Calculated properties

Calculations on tetragonal HO [P41212] with rev-vdW-DF2 yield an elastic modulus C13 of 9.57 GPa, an elastic modulus C33 of 29.60 GPa, an elastic modulus C44 of 12.77 GPa and a polycrystalline Poisson's ratio ν (Hill average) of 0.205. Calculations on GaBP2 [P3m1] with revPBE yield an elastic modulus C13 of 36.87 GPa, an elastic modulus C33 of 282.0 GPa, an elastic modulus C44 of 61.52 GPa, a polycrystalline Poisson's ratio ν (Hill average) of 0.203, an empirical-model Hv of 11.06 GPa and a longitudinal wave speed cL in a polycrystal of 7.417 km s⁻¹. Calculations on trigonal Ga3InSe4 [P3m1] with PBE+D3(BJ) yield an elastic modulus C13 of 11.38 GPa, an elastic modulus C33 of 35.16 GPa and an elastic modulus C44 of 10.68 GPa. Calculations on PbCdSe2 [R-3m] with revPBE yield an elastic modulus C13 of 35.04 GPa, an elastic modulus C33 of 73.10 GPa, an elastic modulus C44 of 23.65 GPa, a polycrystalline Poisson's ratio ν (Hill average) of 0.308, a longitudinal wave speed cL in a polycrystal of 3.285 km s⁻¹ and a polycrystalline transverse sound velocity of 1.729 km s⁻¹. Calculations on rhombohedral Zr3Ge3N8 [R-3m] with GGA-PBEsol yield an elastic modulus C13 of 135.4 GPa, an elastic modulus C33 of 371.7 GPa, an elastic modulus C44 of 63.11 GPa, a polycrystalline Poisson's ratio ν (Hill average) of 0.336, a longitudinal wave speed cL in a polycrystal of 7.117 km s⁻¹ and a polycrystalline transverse sound velocity of 3.540 km s⁻¹. Calculations on tetragonal VTiC2 [P4/mmm] with GGA-PBE yield an elastic modulus C13 of 121.2 GPa, an elastic modulus C33 of 600.1 GPa, an elastic modulus C44 of 185.3 GPa, a direction-averaged Drude plasma frequency of 4.916 eV, a basal-plane Drude plasma energy ħω_p of 4.613 eV and a c-axis Drude plasma frequency of 5.473 eV. With GGA-PBE, we obtain for trigonal InScAlN3 [P3m1] an elastic modulus C13 of 87.54 GPa, an elastic modulus C33 of 416.8 GPa, an elastic modulus C44 of 101.7 GPa, a polycrystalline Poisson's ratio ν (Hill average) of 0.256, a longitudinal wave speed cL in a polycrystal of 7.812 km s⁻¹ and a polycrystalline transverse sound velocity of 4.475 km s⁻¹. With optB88-vdW, we obtain for trigonal Au2Li [P-3m1] an elastic modulus C13 of 49.57 GPa, an elastic modulus C33 of 132.1 GPa, an elastic modulus C44 of 16.12 GPa, a polycrystalline Poisson's ratio ν (Hill average) of 0.389, a longitudinal wave speed cL in a polycrystal of 3.046 km s⁻¹ and a polycrystalline transverse sound velocity of 1.296 km s⁻¹. Calculations on rhombohedral NbTaLi2O6 [R-3] with GGA-PBE yield an elastic modulus C13 of 97.88 GPa, an elastic modulus C33 of 275.6 GPa, an elastic modulus C44 of 110.9 GPa, a polycrystalline Poisson's ratio ν (Hill average) of 0.220, a longitudinal wave speed cL in a polycrystal of 6.841 km s⁻¹ and a polycrystalline transverse sound velocity of 4.097 km s⁻¹. Calculations on trigonal SnSi5C6 [P3m1] with GGA-PBEsol yield an elastic modulus C13 of 62.43 GPa, an elastic modulus C33 of 498.7 GPa and an elastic modulus C44 of 130.7 GPa. With PBE+D3(BJ), we obtain for tetragonal MgNa2F4 [I4/mmm] an elastic modulus C13 of 32.37 GPa, an elastic modulus C33 of 111.6 GPa, an elastic modulus C44 of 27.53 GPa, a polycrystalline Poisson's ratio ν (Hill average) of 0.262, a longitudinal wave speed cL in a polycrystal of 6.112 km s⁻¹ and a polycrystalline transverse sound velocity of 3.473 km s⁻¹. With GGA-PBEsol, we obtain for HgMg2Te3 [P3m1] an elastic modulus C13 of 25.97 GPa, an elastic modulus C33 of 58.85 GPa and an elastic modulus C44 of 10.53 GPa. Calculations on trigonal Cd2AsBr [P3m1] (cell parameters taken from Cd2AsI) with PBE+D3(BJ) (remark: doubtful) yield an elastic modulus C13 of 2.99 GPa, an elastic modulus C33 of 9.16 GPa and an elastic modulus C44 of 3.19 GPa. With PBE+U+D3(BJ), we obtain for Mg5ZnSe6 [P4/mmm] an elastic modulus C13 of 35.28 GPa, an elastic modulus C33 of 135.4 GPa and an elastic modulus C44 of 44.51 GPa. Calculations on tetragonal AlGa2PAs2 [I-4m2] with GGA-PBEsol yield an elastic modulus C13 of 54.23 GPa, an elastic modulus C33 of 117.0 GPa, an elastic modulus C44 of 56.33 GPa, a polycrystalline Poisson's ratio ν (Hill average) of 0.252, an empirical-model Hv of 6.735 GPa and a longitudinal wave speed cL in a polycrystal of 5.533 km s⁻¹. With GGA-PBE, we obtain for δ′-niobium mononitride an elastic modulus C13 of 162.9 GPa, an elastic modulus C33 of 619.3 GPa, an elastic modulus C44 of 192.8 GPa, a polycrystalline Poisson's ratio ν (Hill average) of 0.244, a longitudinal wave speed cL in a polycrystal of 8.347 km s⁻¹ and a polycrystalline transverse sound velocity of 4.857 km s⁻¹. In the lab, NbN (hexagonal epsilon-NbN, P63/mmc) shows a Poisson's ratio of 0.272 (ceramic, 300 K, ultrasonic interferometry), a longitudinal speed of sound of 8.77 km/s (ceramic, 300 K, ultrasonic interferometry) and a transverse speed of sound of 4.91 km/s (ceramic, 300 K, ultrasonic interferometry). Calculations on InGa3Se2S2 [P3m1] with PBE+D3(BJ) yield an elastic modulus C13 of 11.03 GPa, an elastic modulus C33 of 39.33 GPa, an elastic modulus C44 of 9.42 GPa and a polycrystalline Poisson's ratio ν (Hill average) of 0.256. With GGA-PBE, we obtain for trigonal Al2InP2Sb [P3m1] an elastic modulus C13 of 31.65 GPa, an elastic modulus C33 of 123.6 GPa, an elastic modulus C44 of 28.77 GPa, a polycrystalline Poisson's ratio ν (Hill average) of 0.267, an empirical-model Hv of 5.067 GPa and a longitudinal wave speed cL in a polycrystal of 5.260 km s⁻¹. With GGA-PBE, we obtain for rhombohedral MgPbSSe [R3m] an elastic modulus C13 of 21.58 GPa, an elastic modulus C33 of 76.77 GPa, an elastic modulus C44 of 7.57 GPa, a polycrystalline Poisson's ratio ν (Hill average) of 0.362, a longitudinal wave speed cL in a polycrystal of 3.225 km s⁻¹ and a polycrystalline transverse sound velocity of 1.500 km s⁻¹. Calculations on hexagonal TaAlC2 [P63mc] with GGA-PBEsol yield an elastic modulus C13 of 125.5 GPa, an elastic modulus C33 of 160.2 GPa and an elastic modulus C44 of 74.41 GPa. With GGA-PBE, we obtain for hexagonal Sr2KAsI2 [P-6m2] an elastic modulus C13 of 9.15 GPa, an elastic modulus C33 of 45.58 GPa and an elastic modulus C44 of 11.04 GPa. With GGA-PBE, we obtain for hcp Ag [P63/mmc] an elastic modulus C13 of 59.07 GPa, an elastic modulus C33 of 145.7 GPa and an elastic modulus C44 of 21.82 GPa. With GGA-PBEsol, we obtain for rhombohedral InScN2 [R-3m] an elastic modulus C13 of 102.3 GPa, an elastic modulus C33 of 358.9 GPa, an elastic modulus C44 of 86.00 GPa, a polycrystalline Poisson's ratio ν (Hill average) of 0.263, a longitudinal wave speed cL in a polycrystal of 7.230 km s⁻¹ and a polycrystalline transverse sound velocity of 4.099 km s⁻¹. Calculations on trigonal Al3Ga5Se8 [P3m1] with PBE+D3(BJ) yield an elastic modulus C13 of 10.01 GPa, an elastic modulus C33 of 36.50 GPa, an elastic modulus C44 of 9.31 GPa and a polycrystalline Poisson's ratio ν (Hill average) of 0.246.